Within GGA-PBE, gamma-MoC [P-6m2, #187] is found to have a density of states within about 0.4 eV of the Fermi level of 0.227 states/eV per atom.

W2MoS6O3 [Cmmm] was studied in PET-OMAD-S (machine-learned potential), where its elastic Debye temperature equals 442.8 K.

Within vdW-DF-C09, a neutral O vacancy (site 3 of 4) in Sn3GeO8 [Pmmm] (24-atom cell) is found to have a calculated widest gap near the Fermi level of 0.792 eV and a calculated gap between filled and empty levels of 0.792 eV.

A (11-20)-oriented surface of potassium sodium germanide KNaGe7 [P3m1, #156] (12.6 Å film) was studied in r2SCAN meta-GGA, where its density of states within about 0.2 eV of the Fermi level equals 0.215 states/eV per atom.

A neutral missing gallium atom (V_Ga) (site 4 of 4) in Ga4AlPAs4 [Cm, #8] (30-atom cell, from the pure elements) was studied in GGA-PBE (remark: doubtful: it includes the strain energy of another functional's geometry), where its defect formation energy equals 3.5 eV.

Within GGA-PBEsol, alpha-ZnP2 is found to have a volume of 19 Å³ per atom. Experimentally, it has a volume of 19.99 Å³/atom (diffraction).

the Cu(111) surface [Fm-3m, #225] (16.8 Å film) was studied in GGA-PBE, where its surface energy equals 1.3 J/m². Experiment gives Cu (Fm-3m) a mean surface energy of 1.67 J/m² (solid-vapour, used for boundary data at 1065 C).

the InAl2N2As(11-20) surface [P3m1, #156] (8.7 Å film) was studied in GGA-PBEsol, where its mean distance to the nearest neighbour equals 2.004 Å, its distance between the film's outermost nuclei equals 8.360 Å and its shortest distance between two atoms equals 1.824 Å.

Within MACE-MPA-0 (machine-learned potential), the (100) surface of Ca4P2O [I4/mmm] (11.1 Å film) is found to have a surface energy of 0.8 J/m².

Neutral oxygen at an interstitial site (O_i) in tin germanide SnGe9 [Cm, #8] (30-atom cell) was studied in DFT-LDA, where its density of states within about 0.4 eV of the Fermi level equals 0.053 states/eV per atom.

Within PET-OMat-S (machine-learned potential), the rutile VO2(100) surface (9.1 Å film) is found to have a surface energy of 1.0 J/m².

A neutral missing molybdenum atom (V_Mo) (next to 1 Ge and 9 Si) in Mo3GeSi5 [Fmm2, #42] (27-atom cell, from the pure elements) was studied in MACE-MPA-0 (machine-learned potential), where its defect formation energy equals 3.1 eV.

Within PET-OMat-S (machine-learned potential), intermetallic SrPdPt [Imma, #74] is found to have a shear modulus (Hill average) of 38.90 GPa, a Young's modulus (Hill average) of 102.7 GPa, a highest zone-centre vibration of the computed cell of 194.0 cm⁻¹, an energy of mixing from SrPt2 and SrPd2 in the Fd-3m structure of -4.750 meV/atom, a Poisson's ratio (Hill average) of 0.320 and a longitudinal speed of sound in a polycrystal of 3.745 km/s.

Within DFT-LDA, the hafnium titanium tungsten oxide HfTiW2O8 [P1, #1] is found to have a density of states within about 0.4 eV of the Fermi level of 0.456 states/eV per atom.

Within rSCAN, the magnesium phosphide Mg3P2 [Pn-3m, #224] is found to have a mean electron mass of 0.31 electron masses.

The (100) surface of LiFeAs [P4/nmm] (9.3 Å film) was studied in SevenNet-l3i5 (machine-learned potential), where its surface energy equals 0.8 J/m².

the magnesium oxide MgO [Fm-3m, #225] was studied in HSE06@PBE, where its calculated band gap equals 6.2 eV. When it is measured, the band gap is 7.67 eV (rocksalt, direct).

The (100) surface of HfWTe8 [P422] (19.4 Å film) was studied in PW91, where its work function equals 4.9 eV.

Within GGA-PBE, a substitutional germanium impurity at the indium site (Ge_In) in InGa4P2As3 [R3m, #160] (1 in 4) is found to have a lattice constant a of 4.054 Å, a lattice constant c of 49.74 Å, a mean distance from the doped site to its 4 nearest neighbours of 2.502 Å and a change in volume per atom of -0.342 %.

the SnCdSeTe(11-20) surface [R3m, #160] (4.3 Å film) was studied in r²SCAN+SOC, where its electron affinity equals 3.3 eV.

intermetallic LiLaAg2 [P4/mmm, #123] was studied in LAK (remark: doubtful: it includes the strain energy of another functional's geometry), where its energy of mixing from LiAg and LaAg in the Pm-3m structure equals 118.9 meV/atom.

γ-InSe [R3m] was studied in DFT-LDA, where its volume equals 28 Å³ per atom.

A (001)-oriented surface of sodium silicide NaSi2 [P4132, #213] (4.8 Å film) was studied in rSCAN (remark: doubtful: it includes the strain energy of another functional's geometry), where its surface energy equals 0.7 J/m².

Within GGA-PBE, the Cd3Se2S(100) surface [Imm2, #44] (4.3 Å film) is found to have an ionization potential of 5.8 eV.